Simulation summary

SnTi<sub>2</sub>C MAX phase (space group P6<sub>3</sub>/mmc)
functional: RPBE
bulk modulus: 127 GPa
experimental value: bulk modulus = 152 GPa (MAX phase)

BiTeI (space group P3m1)
functional: r2SCAN+rVV10
static dielectric constant: 26

Cr5B3 (space group I4/mcm)
functional: LAK
lattice constant a: 5.600 Å
lattice constant c: 10.142 Å
experimental value: a = 5.473 Å (tetragonal)

Cu<sub>3</sub>Ba<sub>2</sub>NaS<sub>5</sub> (space group C2/m)
functional: DFT (LDA)
lattice constant a: 16.127 Å
lattice constant b: 5.372 Å
lattice constant c: 10.141 Å
cell angle β: 98.46 degrees

Sr (space group Fm-3m)
functional: r2SCANh
magnetic moment: 0.2 μB/atom

Li2O (space group Fm-3m)
functional: BLYP
lattice constant a: 4.639 Å
experimental value: a = 4.628 Å (antifluorite)

Nb<sub>2</sub>K<sub>3</sub>AsSe<sub>11</sub> (space group Cc)
functional: DFT (PBEsol)
volume: 27 Å³/atom
experimental value: volume = 27.76 Å³/atom (diffraction)

X2 phase Y<sub>2</sub>SiO<sub>5</sub>
functional: B3LYP
lattice constant a: 14.482 Å
lattice constant b: 6.823 Å
lattice constant c: 10.559 Å
cell angle β: 122.00 degrees
experimental value: a = 14.406, b = 6.728, c = 10.421 Å (diffraction, on the paper's own axes)

CdSb (space group Pbca)
functional: vdW-DF-cx
lattice constant a: 6.483 Å
lattice constant b: 8.260 Å
lattice constant c: 8.558 Å
experimental value: a = 6.47 Å (300 K, on the paper's own axes)

C14 Mn<sub>2</sub>Sc
functional: SCAN
formation energy: -0.1 eV/atom

ZnSeO<sub>3</sub> (space group Pbca)
functional: rVV10
formation energy: -1.2 eV/atom
experimental value: ZnSeO3 (phase not stated): formation enthalpy = -155.9 kcal/mol, or -1.352 eV/atom (298 K)

hcp Re (space group P63/mmc)
functional: optB88-vdW
lattice constant a: 2.780 Å
lattice constant c: 4.480 Å
experimental value: a = 2.76, c = 4.45 Å

BiTaO4 (space group Pnna)
functional: revPBE
formation energy: -2.1 eV/atom

Pb3BiV3O12 (space group Cc), on the r2SCAN structure
functional: CAM-B3LYP
calculated band gap: 6.6 eV

α-Na<sub>2</sub>B<sub>4</sub>O<sub>7</sub>
functional: r2SCAN+rVV10
cohesive energy: 6.20 eV per atom

Au<sub>2</sub>Y (space group I4/mmm)
functional: MACE-MPA-0 (a learned potential that was trained on PBE), at its own relaxed structure and not DFT's
formation energy: -0.9 eV/atom
experimental value: formation enthalpy = -0.8768 eV/atom (high-temperature direct synthesis calorimetry)

ZnMn2O4 (space group I41/amd)
functional: DFT (PBEsol)
volume: 11 Å³/atom
experimental value: volume = 10.80 Å³/atom (diffraction)

Sn<sub>3</sub>Ce (space group Pm-3m)
functional: vdW-DF3-opt2
spin moment of Ce: 0.71 μB

helvite (Mn<sub>4</sub>Be<sub>3</sub>Si<sub>3</sub>O<sub>12</sub>S)
functional: rVV10
elastic constant C33: 156 GPa
elastic constant C44: 50.4 GPa
elastic constant C66: 50.4 GPa

spinel-type K<sub>2</sub>CdC<sub>4</sub>N<sub>4</sub>
functional: revPBE
elastic constant C33: 17.2 GPa
elastic constant C44: 3.3 GPa
elastic constant C66: 3.3 GPa

alpha-Mg3Bi2 (space group P-3m1)
functional: r2SCANh
volume: 28 Å³/atom

ZnLiP (space group F-43m)
functional: vdW-DF-cx
lattice constant a: 5.704 Å
experimental value: a = 5.751 Å (powder, X-ray diffraction)

PdGd (space group Cmcm)
functional: r2SCAN0
volume: 23 Å³/atom
experimental value: volume = 22.41 Å³/atom (diffraction)

YAuGe (space group P63mc)
functional: vdW-DF-cx
volume: 20 Å³/atom
experimental value: volume = 20.52 Å³/atom (diffraction)